DFT results

Within DFT-HSE06, Cd₂ZnS₃ in Cmc2₁ is found to have a volume of 23 Å³ per atom.
Within DFT-r2SCAN, KYO₂ in Fd3̄m is found to have a net magnetic moment of 0.0 μB per atom.
Within r2SCAN+rVV10, CuAuI2 in C2/m is found to have a density-of-states mass of the electrons of 1.23 mₑ, an electron mass in the lightest direction of 0.16 mₑ, an electron mass in the heaviest direction of 1.54 mₑ, an electrons' distance to the next band at their edge of 0.56 eV, a density-of-states mass of the holes of 0.62 mₑ and a hole mass in the lightest direction of 0.30 mₑ.
Within r2SCAN+rVV10, Bi₂GeTe₄ in R3m is found to have a formation energy of -0.2 eV per atom. As measured, Bi2GeTe4 (R-3m) has a formation enthalpy of -114 kJ/mol.
Within PBEsol, quasi-harmonic to first order, C14 HfAl2 in P63/mmc is found to have a mean linear thermal expansion at 300 K by PBEsol of 9.9 10⁻⁶/K, a mean linear thermal expansion from 300 to 1000 K by PBEsol of 10.7 10⁻⁶/K, a mean Grüneisen parameter at 300 K by PBEsol of 1.64 and a thermal pressure coefficient at 300 K by PBEsol of 3.62 MPa/K.
Li3MoO4 in Pc was studied in r2SCAN+U, where its net magnetic moment equals 0.1 μB per atom.
BaBiSe in P4/nmm was studied in DFT-PBE, where its net magnetic moment equals 0.0 μB per atom.
Bi2InS4Cl in C2/m (temperature: 300) was studied in Boltzmann equation in PET-MAD, on a structure that the potential relaxed and DFT didn't, where its mean lattice thermal conductivity at 300 K by the Boltzmann equation in a learned potential equals 1.04 W/(m K), its lattice thermal conductivity in its best direction at 300 K by the Boltzmann equation in a learned potential equals 1.51 W/(m K), its mean lattice thermal conductivity with one isotope of each element at 300 K by the Boltzmann equation in a learned potential equals 1.05 W/(m K), its mean width of the phonons, as a share of their frequency, at 300 K by the Boltzmann equation in a learned potential equals 5.7 %, its share of the lattice thermal conductivity that is tunnelling between modes at 300 K by the Boltzmann equation in a learned potential equals 20 % and its share of the heat-carrying phonons' scattering that is by four-phonon collisions at 300 K by the Boltzmann equation in a learned potential equals 16 %.
Within isotropic Eliashberg theory in PBEsol, Ti₂Os in Cmcm is found to have a superconducting temperature by isotropic Eliashberg theory of 0.7 K.
Within DFT-PBEsol, Y2MgTe2 in P4/nmm is found to have a volume of 27 Å³ per atom.
YRu2B2 in Fddd was studied in DFT-r2SCAN, where its mean linear thermal expansion at 300 K in the full quasi-harmonic approximation by r2SCAN equals 5.4 10⁻⁶/K and its share of the other modes' expansion at 300 K that stiffening modes cancel, by r2SCAN equals 1 %.
Within r2SCAN+rVV10, from the Fermi surface, NaNi₂As₂ in R3̄ is found to have a mean plasma frequency of 3.17 eV.
Within DFT-r2SCAN, antifluorite Li₂S is found to have a volume of 15 Å³ per atom. In experiments on it, the volume is 15.62 Å³/atom (diffraction).
Within r2SCAN+rVV10, Mg₂AsI in P3m1 is found to have a net magnetic moment of 0.0 μB per atom.
LuAg₂ in I4/mmm was studied in DFT-PBEsol, where its resistivity at 300 K equals 8 μΩ cm.
Pr3Sc2Ga3O12 in Ia-3d was studied in DFT-r2SCAN, where its static dielectric constant equals 14.
Sr₃O₂(O₂) in C2/m was studied in r2SCAN, of the electrons alone, at long wavelengths, where its refractive index equals 1.847 and its birefringence equals 0.078.
Within r2SCAN, from the Fermi surface, MnRh2H in I-4m2 is found to have a mean plasma frequency of 3.73 eV.
Within DFT-r2SCAN, MgPdZn in Pnma is found to have a net magnetic moment of 0.0 μB per atom.
Within phonons alone in r2SCAN, at 300 K, LiCa₂Al₃ in R3̄m is found to have a mean free path of electrons at 300 K in r2SCAN of 6.8 nm.
Within DFT-r2SCAN, NaCu₄S₄ in P3̄m1 is found to have a least plasma energy over polarisations of 0.28 eV, a share of sunlight that a flat surface absorbs of 67 % and a ratio of the second-greatest to the greatest of the three principal plasma energies of 1.
TiCrH₄ in P4/mmm was studied in DFT-r2SCAN, where its formation energy equals -0.3 eV per atom.
Within r2SCAN+rVV10, LiTlHPO₃ in P3 is found to have a net magnetic moment of 0.0 μB per atom.
Within G₀W₀@r2SCAN, ZnSc₂Se₄ in Pnma (start: r²SCAN) is found to have a least direct gap by G0W0 from r2SCAN of 2.58 eV and an excess of the least direct gap over the band gap by G0W0 from r2SCAN of 0.00 eV. Experiment gives ZnSc2Se4 (Fd-3m) a band gap of 1.35 eV (powder, diffuse reflectance).